First-principles data

| compound | symmetry | case | theory | remark | result | lab value |
|---|---|---|---|---|---|---|
| CeIr₂Sn₂ | No. 129 | (100)-oriented surface, 4.4 Å thick film | PET-OMat-S (machine-learned potential) | - | surface energy γ 0.49 J m-2 | - |
| RuNbO₄ | No. 113 | (100)-oriented surface, 4.8 Å thick film | r2SCAN | - | average nearest-neighbor distance ⟨dNN⟩ 1.859 Å; extent of the slab's atomic coordinates along the surface normal 4.633 Å; minimum interatomic distance 1.812 Å | - |
| WReTe₄ | No. 2 | - | LDA | - | computed E_gap 0.00 eV | - |
| ordered Zr₀.₇₅Hf₀.₂₅O₂ | No. 25 | neutral Hf interstitial, supercell size: 24 atoms, reference: pure elements | r²SCAN+rVV10 | doubtful: it includes the strain energy of another functional's geometry | E_f 3.50 eV | - |
| CaPtAs | No. 187 | (112̄0)-oriented surface, 6.3 Å thick film | SG4 | - | DOS near EF (about ±0.2 eV) 0.344 states/eV per atom | - |
| VS | P-6m2 | neutral H interstitial, 36-atom cell | HSE06 | - | DOS near EF (about ±0.4 eV) 0.516 states/eV per atom | - |
| gamma-gallium selenide | - | Ru atom occupying a Ga lattice site (site 2 of 2), 1/14 substitution | HSE06+D3(BJ) | doubtful | computed largest energy gap near the Fermi level 0.774 eV | undoped GaSe (R3m): band gap = 2.0 eV |
| Ru₂Rh₂Co₅Pt | No. 12 | - | PBEsol+DMFT | - | largest screened d-shell local moment in the paramagnetic phase 0.939 μB; largest equal-time local magnetic moment of any d shell 1.695 μB; quasiparticle mass renormalization 1.910 | - |
| FrRb₄H₅ | No. 71 | O atom occupying a H lattice site (site 1 of 3), 1/15 substitution | r2SCAN | - | net magnetic moment of the simulation cell (spin only) 1 μB; largest atomic spin magnetic moment 0.842 μB | - |
| TaPd₅Ag₂ | No. 69 | - | PBEsol | - | cell volume per atom 15.3 Å³ per atom | - |
| SrLa2Sn2 | P4/mbm | (100) surface, 13.5 Å film | PBEsol | - | work function 3.64 eV | - |
| Ti₅Co₄Al | No. 123 | - | r2SCAN | doubtful: it relaxed to a cell whose proportions differ from the given one's by over 8% | polycrystalline shear wave velocity 3.663 km s⁻¹; θD from elastic constants 504.8 K | - |
| ZnTiNb₂O₈ | No. 3 | In atom occupying a Zn lattice site, 1/4 substitution | vdW-DF-C09 | doubtful: it includes the strain energy of another functional's geometry | substitution energy 0.89 eV | - |
| wurtzite cadmium selenide | No. 186 | Mn atom occupying a Cd lattice site, 1/18 substitution | TASK | - | net magnetic moment of the simulation cell (spin only) 5.007 μB; largest atomic spin magnetic moment 4.532 μB | - |
| MgCN2 | Pnma | - | PBE0 | - | computed largest energy gap near the Fermi level 6.557 eV; computed electronic gap between occupied and empty levels 6.557 eV | - |
| Pt2Si | P-62m | Ni substituting for Pt (11-fold site), 5.56% Ni | SG4 | - | DOS near EF (about ±0.4 eV) 0.217 states/eV per atom | - |
| Ca₂YCu₂ | No. 127 | neutral Y vacancy defect, supercell of 30 atoms | PBEsol | - | DOS near EF (about ±0.4 eV) 0.755 states/eV per atom | - |
| FeIrGa | No. 189 | (101̄0)-oriented surface, 16.4 Å thick film | PET-OMat-S (machine-learned potential) | - | surface energy γ 1.72 J m-2 | - |
| Ge3Si5 | I-42m | Sn substituting for Ge (site 1 of 2), 1 in 24 | PBEsol | - | substitution energy 0.44 eV | - |
| trigonal Na₃InCl₆ | - | Br atom occupying a Cl lattice site, 1/24 substitution | PBEsol | - | substitution energy 0.35 eV | - |
| MnPd₅Bi | No. 123 | - | r2SCAN | - | DOS near EF (about ±0.4 eV) 0.430 states/eV per atom; spin polarization near the Fermi level 9.79 %; largest atomic spin magnetic moment 4.153 μB | - |
| CoPdO₃ | No. 148 | - | SCAN+rVV10 | - | DOS near EF (about ±0.4 eV) 0.695 states/eV per atom | - |
| C49 hafnium digermanide | - | - | PBEsol | - | DOS near EF (about ±0.4 eV) 0.288 states/eV per atom | - |
| InGa2AlAs4 | Pm | Hg substituting for Ga (site 2 of 2), 1 in 8 | PBEsol | - | substitution energy 1.32 eV | - |
| AuAsS | No. 29 | - | vdW-DF3-opt2 | doubtful: it includes the strain energy of another functional's geometry | formation enthalpy -0.10 eV per atom | - |
| Pt₆CuSb | No. 123 | Zn atom occupying a Pt lattice site (next to 4 Cu and 8 Pt), 1/24 substitution | PBEsol | - | DOS near EF (about ±0.4 eV) 0.684 states/eV per atom | - |
| Ruddlesden-Popper barium orthostannate | - | C atom occupying an O lattice site (next to 1 Sn), 1/20 substitution | HSE06 | - | computed largest energy gap near the Fermi level 2.540 eV; computed electronic gap between occupied and empty levels 2.540 eV; net magnetic moment of the simulation cell (spin only) 2 μB; largest atomic spin magnetic moment 1.194 μB | - |
| Cu2SnS3 | Cmc21 | (110) surface, 11.4 Å film | HSEsol | - | computed smallest direct gap 1.182 eV | - |
| NaTlO₂ | No. 141 | (101)-oriented surface, 4.3 Å thick film | HSE06 | - | computed smallest direct gap 2.981 eV | - |
| PdNi₂Ge₂ | No. 1 | Au atom occupying a Pd lattice site (12-fold site), 1/6 substitution | r2SCAN | - | DOS near EF (about ±0.4 eV) 0.411 states/eV per atom | - |
| Y2RhSi2 | P4/mbm | - | r2SCAN | - | DOS near EF (about ±0.2 eV) 0.475 states/eV per atom | - |
| NbMoSe3Te | P-3m1 | Bi substituting for Te, 1 in 6 | HSE06 | - | DOS near EF (about ±0.4 eV) 0.313 states/eV per atom | - |